Simulation summary

Formula & Symmetry & Case & experiment & Theory & Result \\
\hline
BaLaHOF2 & P4/nmm, no. 129 & - & - & r2SCAN+rVV10 & mean atomic volume 17.6 Å³/atom \\
NaAgAl2(CO3)2(OH)4 & C2/m, no. 12 & - & - & r2SCAN+rVV10 & energy gain upon hole self-trapping 0.92 eV; hole polaron level above the VBM 2.13 eV \\
PdSiSe3 (110) & P4/m, no. 83 & slab: large & - & the study of adsorption in HSE06 (starting from r2SCAN's structures) & ΔE_ads(CO) at the HSE06 level -0.12 eV \\
W3MoN6 (001) & P21, no. 4 & - & - & r²SCAN & work function Φ 7.17 eV \\
SmPd2Pb (11-20) & P63/mmc, no. 194 & - & - & r²SCAN & γ_surf 1.07 J/m² \\
KY3O4F2 & P-3m1, no. 164 & - & - & r2SCAN+rVV10 & magnetic moment 0.00 μB/atom \\
In2WO6 & P321, no. 150 & - & - & r2SCANh & magnetic moment 0.00 μB/atom \\
Mn5As4 (001) & Cmc21, no. 36 & - & - & r²SCAN & γ_surf 0.80 J/m² \\
Gd2MgThO6 & Cmc21, no. 36 & - & - & r²SCAN & mean atomic volume 14.3 Å³/atom \\
6H-Ba3ZnRu2O9 & - & - & - & r²SCAN & calculated band-gap energy 1.40 eV \\
ThTcGaH2 & P63/mmc, no. 194 & - & - & r²SCAN & magnetic moment 0.00 μB/atom \\
infinite-layer LaNiO2 & - & - & - & r²SCAN & rigidity modulus 73 GPa; elastic modulus (E) 190 GPa \\
Cu3Au-type VIr3 & - & - & volume 13.83 Å³/atom (diffraction) & r²SCAN & mean atomic volume 13.8 Å³/atom \\
La3AgSnS7 (10-12) & P63, no. 173 & - & - & r²SCAN & γ_surf 0.65 J/m² \\
PdSbS & Pca21, no. 29 & - & - & r2SCAN+rVV10 & calculated band-gap energy 0.00 eV \\
SrFe7Sc15InS32 & Cm, no. 8 & - & - & HSE & mean atomic volume 21.5 Å³/atom \\